| formula | space group | case | functional | calculated direct band gap [eV] | lab value |
|---|---|---|---|---|---|
| monoclinic CsSbSe2 | P2_1/c | geometry from r2SCAN plus rVV10 nonlocal correlation | LC-ωPBE | 6.46 | - |
| tetragonal zinc arsenide | P4_2/nmc | - | r²SCANh | 0.70 | Zn3As2 (I41/acd): band gap 1.0 eV |
| m-lanthanum vanadate | - | structure from r2SCAN relaxation | HSE06 | 5.25 | - |
| rock-salt SmS | Fm-3m | 4f electrons in the valence | PBE0 | 0.86 | smallest direct gap 0.4 eV (black (divalent) phase, single crystal, 295 K, reflectivity with Kramers-Kronig transformation) |